Calculated properties

Q: What does PBEsol give for L10 platinum manganese (ε<sub>biax</sub> = +1% in the (001) plane) (remark: doubtful: the run may have ended in a false, metastable or unconverged electronic or spin state)?
A: The density of states within about 0.4 eV of the Fermi energy is 0.571 states/eV per atom, the largest normal-mode wavenumber at the simulation cell's Brillouin-zone center is 233.9 1/cm, the largest local spin magnetic moment μ<sub>spin</sub> is 3.486 μB, the energy relative to the unstrained structure is 1.759 meV/atom and the average in-plane stress (tensile positive) is 2.217 GPa.
As measured, unstrained MnPt (P4/mmm) has an ordered moment of 4.3 μB (for Mn, neutron diffraction).

Task: estimate the PBE+D3(BJ) result for P2Se3 (space group P21/c).
Answer: lattice parameter a 5.500 Å, cell length b 13.28 Å, unit-cell edge length c 8.235 Å, calculated density 4.062 g/cm^3, mean nearest-neighbour distance 2.303 Å and ∠(a, c) of the conventional cell 125.7 degrees

Q: What does r²SCAN give for a sheet of TaSnS3Se?
A: The lattice parameter a is 3.618 Å, the cell length b is 6.538 Å, the mean nearest-neighbour distance is 2.490 Å, the z<sub>max</sub> − z<sub>min</sub> of the atomic positions is 2.962 Å, the shortest Ta nearest-neighbour distance is 2.367 Å and the distance from Ta to its farthest first-shell neighbor is 2.662 Å.

Q: What does r²SCAN give for vacancy-ordered double perovskite rubidium hexaiodoplatinate(IV) (ε<sub>biax</sub> = -3% in the (001) plane) (remark: without LO-TO splitting)?
A: The maximum zone-center phonon frequency (no LO-TO splitting) is 181 1/cm.

Q: What does optB88-vdW give for ordered W<sub>0.25</sub>Mo<sub>0.75</sub>S<sub>2</sub> (space group Pmm2) (ε<sub>biax</sub> = -2.4% in the (010) plane)?
A: The harmonic average of the effective mass of holes over crystal directions is 0.807 m₀.

Task: estimate the PBEsol result for Co4Cu3Al7 (space group P3m1) (+1.6% uniaxial strain along [11-20]).
Answer: calculated energy band gap 0.0 eV

Task: estimate the LAK result for BaBi<sub>2</sub> (space group Cmcm).
Answer: density of states within about 0.2 eV of the Fermi energy 0.322 states/eV per atom

Q: What does PBEsol give for Nb (space group Im-3m)?
A: The density of states within about 0.2 eV of the Fermi energy is 1.490 states/eV per atom and the average electron speed at the Fermi level is 5.713 10⁵ m/s.

Task: estimate the MACE-MPA-0+D3(BJ) (machine-learned potential) result for SrAl<sub>2</sub>TiO<sub>6</sub> (space group R32).
Answer: E<sub>form</sub> -3.0 eV/atom

Task: estimate the PBE+D3(BJ) result for SbVTe<sub>4</sub> (space group Pmn2<sub>1</sub>) (ε<sub>biax</sub> = -3% in the (001) plane).
Answer: density of states within about 0.4 eV of the Fermi energy 0.674 states/eV per atom

Q: What does PBE give for Pb<sub>2</sub>WTeO<sub>8</sub> (space group I-4)?
A: The calculated energy band gap is 2.5 eV.

Task: estimate the PBE result for Y<sub>2</sub>ZnSe<sub>4</sub> spinel.
Answer: cell volume per atom 27 Å³/atom

Q: What does r²SCAN+D3(BJ) give for ordered Mg<sub>0.5</sub>Zn<sub>0.5</sub>Bi<sub>2</sub>O<sub>6</sub> (space group Pm) (ε<sub>biax</sub> = +1.6% in the (001) plane)?
A: The calculated energy band gap is 0.4 eV.

Task: estimate the PBE+D3(BJ) result for In<sub>6</sub>NAs<sub>5</sub> (space group P3m1) (remark: doubtful: it includes the strain energy of another functional's geometry).
Answer: E<sub>form</sub> 0.0 eV/atom

Task: estimate the MACE-MPA-0 (machine-learned potential) result for NaYZr<sub>2</sub>O<sub>6</sub> (space group Amm2) (starting from the monoclinic Cm structure).
Answer: relative energy vs. the Amm2 polymorph 0.00 meV/atom

Q: What does PBEsol give for YScIn<sub>2</sub>N<sub>4</sub> (space group P2/m) (+1% axial strain in the [100] direction)?
A: The energy relative to the unstrained structure is 0.817 meV/atom and the axial stress under uniaxial loading (tensile positive) is 2.322 GPa.

Q: What does MACE-MPA-0 (machine-learned potential) give for PbSi<sub>7</sub>C<sub>8</sub> (space group P3m1)?
A: The cell volume per atom is 12 Å³/atom.

Q: What does PBE give for zinc-blende AlP (space group F-43m)?
A: The harmonic average of the effective mass of holes over crystal directions is 0.347 m₀.

Task: estimate the PET-OMAD-S (machine-learned potential) result for VMo<sub>2</sub>CrN<sub>4</sub> (space group P-6m2) (strained +1.8% in shear between [11-20] and [0001]).
Answer: energy relative to the unstrained structure 2.246 meV/atom and shearing stress 4.490 GPa

Q: What does PBEsol give for CuAlCr4S8 (space group F-43m) (+2% biaxial strain in the (111) plane)?
A: The largest local spin magnetic moment μ<sub>spin</sub> is 2.868 μB, the energy relative to the unstrained structure is 6.970 meV/atom and the average in-plane stress (tensile positive) is 3.396 GPa.
In experiments on unstrained CuAlCr4S8 (F-43m), the ordered moment is 2.2 μB (for Cr, 2 K, powder neutron diffraction).

Task: estimate the rev-vdW-DF2 result for AgInClBr (space group Amm2) (-0.5% axial strain in the [100] direction).
Answer: lattice parameter a 3.926 Å, cell length b 4.093 Å, unit-cell edge length c 13.84 Å, calculated density 5.050 g/cm^3, mean nearest-neighbour distance 2.785 Å and shortest Ag nearest-neighbour distance 2.614 Å

Task: estimate the PBE0@PBE result for alpha-trisilicon tetranitride (ε<sub>biax</sub> = +2.4% in the (0001) plane).
Answer: calculated energy band gap 6.3 eV
When unstrained Si3N4 (P31c) is measured, the optical gap is 5.6 eV (powder, diffuse reflectance edge).

Task: estimate the PBEsol result for BaIn<sub>2</sub>Al<sub>2</sub> (space group Imm2) (ε<sub>biax</sub> = +3.6% in the (001) plane).
Answer: density of states within about 0.2 eV of the Fermi energy 0.346 states/eV per atom, energy relative to the unstrained structure 13.85 meV/atom and average in-plane stress (tensile positive) 2.103 GPa

Task: estimate the PBE result for Sm<sub>5</sub>Fe<sub>2</sub>Bi<sub>6</sub> (space group Pbam).
Answer: E<sub>form</sub> -0.5 eV/atom

Task: estimate the PET-MAD-S 1.6 (machine-learned potential) result for Li2ClBr (space group P3m1) (+2% biaxial strain in the (0001) plane).
Answer: cell volume per atom 23 Å³/atom

Task: estimate the PBEsol result for ordered LaScSn<sub>0.5</sub>Si<sub>0.5</sub> (space group I4mm) (+1% equibiaxial strain in (001), other strain components zero).
Answer: density of states within about 0.2 eV of the Fermi energy 1.391 states/eV per atom, energy relative to the unstrained structure 2.101 meV/atom and average in-plane stress (tensile positive) 1.294 GPa

Task: estimate the SevenNet-0 (machine-learned potential) result for Ni<sub>2</sub>CoInBi (space group P3m1) (remark: doubtful: it relaxed to a cell whose proportions differ from the given one's by over 8%; without LO-TO splitting).
Answer: maximum zone-center phonon frequency (no LO-TO splitting) 203 1/cm

Task: estimate the PET-OMAD-S (machine-learned potential) result for α-ZrSi (space group Pnma).
Answer: E<sub>form</sub> -1.0 eV/atom
When ZrSi (Pnma) is measured, the formation enthalpy is -37 kcal/mol (FeB type, 298 K).

Task: estimate the r²SCAN result for rock-salt strontium monoselenide (space group Fm-3m) (P = 1 GPa).
Answer: lattice parameter a 6.233 Å, calculated density 4.569 g/cm^3, mean nearest-neighbour distance 3.117 Å, shortest Se nearest-neighbour distance 3.117 Å, distance from Se to its farthest first-shell neighbor 3.117 Å and volumetric strain -2.100 %
Experiment gives SrSe (B1, Fm-3m) at ambient pressure a = 6.226 Å. Experiment gives SrSe (Fm-3m) at ambient pressure a density of 4.54 g/cm³.

Q: What does PBE+D3(BJ) give for 1T-nickel ditelluride (ε<sub>biax</sub> = +0.75% in the (10-10) plane)?
A: The cell volume per atom is 22 Å³/atom.
Experimentally, unstrained NiTe2 (P-3m1) has a volume of 22.94 Å³/atom (diffraction).

Task: estimate the PBE result for Mg<sub>5</sub>HgO<sub>6</sub> (space group C2/m).
Answer: cell volume per atom 11 Å³/atom

Task: estimate the PBE result for Sn<sub>2</sub>CGe (space group P3m1).
Answer: E<sub>form</sub> 0.6 eV/atom